C2As2F12N2Te4 in P2_1/c, at 2 GPa; LDA (remark: doubtful); hole effective mass mh* harmonically averaged over directions 2.614 m_e
MgCd3O4 in Pmmm; PBEsol; V/N 12.3 Å3/atom
strontium metatantalate (SrTa2O6) in C2/m, +1.5% biaxial strain in the (100) plane; HSE06; calculated band gap Eg 5.68 eV; vs measured: unstrained SrTa2O6 (phase not stated): band gap 4.4 eV (powder)
Fe6GaGe in P-6m2; WC; total magnetic moment per atom 1.62 μB/atom
Rb2AsSiH in P2_1/m; HSE12; calculated band gap Eg 1.34 eV
Bi2O2Se in I4/mmm, -0.8% uniaxial strain along [100]; HSE06; calculated minimum direct band gap 2.177 eV; hole effective mass mh* harmonically averaged over directions 0.457 m_e; energy difference ΔE with respect to the unstrained lattice 0.554 meV/atom; σ (uniaxial, tension positive) -1.079 GPa; vs measured: unstrained Bi2O2Se (I4/mmm): hole mass 0.3 m_e (single crystal, transverse, ARPES)
tungsten dinitride (WN2) in R-3m; WC; density of states N(E) averaged over approximately EF ± 0.2 eV 0.398 states/eV per atom; mean magnitude of the group velocity on the Fermi surface 4.792 10⁵ m/s
Zr2PdSi2 in Immm, at 1.5 GPa; r2SCAN+rVV10; calculated band gap Eg 0.00 eV
Fe5PdNi6 in Cmmm; EAM (force field); Hill-averaged shear modulus GH 52.78 GPa; Young's modulus E in the Hill approximation 141.0 GPa; isotropic Poisson ratio (VRH) 0.336; longitudinal acoustic velocity (polycrystalline average) 4.928 km/s; polycrystalline transverse sound velocity 2.451 km/s; Debye characteristic temperature from elastic data 361.5 K
lead hexafluorozirconate (PbZrF6) in Cmme; r2SCAN; energy at which optical absorption first reaches 10 per micrometre 6.109 eV; reflectivity at 589 nm 7.096 %; optical constant n at 589 nm 1.726; optical constant k at λ = 589 nm 0.000; optical constant n at 193 nm 2.186
Mn5Pt3 in P4/mmm; BEEF-vdW; total magnetic moment per atom 2.15 μB/atom
Mn3As in Pm-3n; SevenNet-0 (machine-learned potential); V/N 11.7 Å3/atom
AgCuAl in Imma, on the lattice of PtCuAl; WC; density of states N(E) averaged over approximately EF ± 0.2 eV 0.209 states/eV per atom
KAlSe2 in I-42d; PBEsol; bulk modulus 27 GPa
MgCdHg2Te4 in Pmm2; B3LYP; calculated minimum direct band gap 1.271 eV
Fr3RbNa2BiAs in P3m1; HSE12s; calculated band gap Eg 0.19 eV
RbFeF6 in R-3, on the lattice of KFeF6; PBEsol (remark: doubtful); effective mass of electrons 4.81 m_e
In3GaAl4SbAs7 in Pm; r2SCAN0; calculated minimum direct band gap 1.691 eV
In3PAsSb in Pm, +2% biaxial strain in the (001) plane; r2SCAN; energy difference ΔE with respect to the unstrained lattice 8.132 meV/atom; direction-averaged in-plane stress σip (positive for tension) 2.146 GPa
chromium(III) telluride (Cr2Te3) in R-3; HSE06; calculated band gap Eg 0.00 eV
SrCuSF in P4/nmm, -1.2% uniaxial strain along [001]; HSE06; V/N 16.9 Å3/atom; vs measured: unstrained SrCuSF (P4/nmm): volume 16.94 Å³/atom (diffraction)
CdZrSi2O7 in C2, -4.5% uniaxial strain along [100], other dimensions held; PBEsol; hole effective mass mh* harmonically averaged over directions 2.309 m_e; energy difference ΔE with respect to the unstrained lattice 21.95 meV/atom; σ (uniaxial, tension positive) -12.72 GPa
Re2AlGaSi2 in Pmma; r2SCAN; energy relative to the ordered P4mm structure 6.956 meV/atom
V2MoC2 in Cmc2_1; PBEsol; reflectivity at 589 nm 51.13 %; optical constant n at 589 nm 3.259; optical constant k at λ = 589 nm 2.921; optical constant n at 193 nm 2.354; optical constant k at λ = 193 nm 2.614